In experiments on unstrained LiI (NaCl structure, Fm-3m), the band gap is 6.1 eV. According to DD-r2SCANH, trigonal lithium iodide LiI (space group No. 164) (+0.5% uniaxial strain along [1-100]) has a computed energy gap of 6.68 eV.
At the r2SCAN+rVV10 level, GaGeTe (space group C2/m) shows a computed energy gap of 0.51 eV.
At the GGA-PBEsol level, orthorhombic magnesium lutetium aluminum oxide MgLuAlO4 (space group No. 74) (+1% uniaxial strain along [010]) shows a computed energy gap of 3.00 eV.
At the HSE level, tetragonal lanthanum titanium niobium germanide La2TiNbGe2 (space group No. 115) (on the lattice of Y2TiNbGe2) shows a computed energy gap of 0.00 eV.
According to evGW0@r2SCAN, rhombohedral Mg3HgS2Se2 (space group No. 160) has a computed energy gap of 2.44 eV.
At the TM level, orthorhombic intermetallic MgInSc2Ni (space group No. 63) shows a computed energy gap of 0.00 eV.
According to HSE, Zr3CoAu5Al3 (space group Imm2) has a computed energy gap of 0.00 eV.
When unstrained GaSe (R3m) is measured, the band gap is 2.0 eV. At the HISS level, 3R-GaSe (+4.5% shear strain between [11-20] and [1-100]) shows a computed energy gap of 2.09 eV.
At the r²SCAN level, orthorhombic lutetium platinum phosphide LuPtP (space group No. 38) shows a computed energy gap of 0.00 eV.
At the TPSS level, cubic TiNH (space group No. 216) (+4.5% shear strain between [001] and [110]) shows a computed energy gap of 0.57 eV.
At the r²SCAN level, monoclinic tantalum phosphide TaP4 (space group No. 15) shows a computed energy gap of 0.00 eV.
According to r²SCAN, EuZnSi (space group P63/mmc) has a computed energy gap of 0.00 eV.
According to HSE, cubic tantalum platinum nitride Ta3PtN (space group No. 221) (on the lattice of V3PtN) has a computed energy gap of 0.00 eV.
According to r²SCAN, monoclinic intermetallic TaNbV3 (space group No. 8) (at 6 GPa) has a computed energy gap of 0.00 eV.
At the HSE level, rhombohedral Mg2Cd3S3Te2 (space group No. 160) (-1.6% uniaxial strain along [11-20]) shows a computed energy gap of 0.94 eV.
At the PBEsol+DMFT level, MoN2 (space group P-6m2) (at 2.5 GPa) shows a computed energy gap of 1.12 eV.